Calculated properties

Formula	experiment	Theory	Mean atomic volume [A^3/atom]
CaC2-type BaO2	volume = 16.33 Å³/atom (diffraction)	DFT-PBEsol	16.0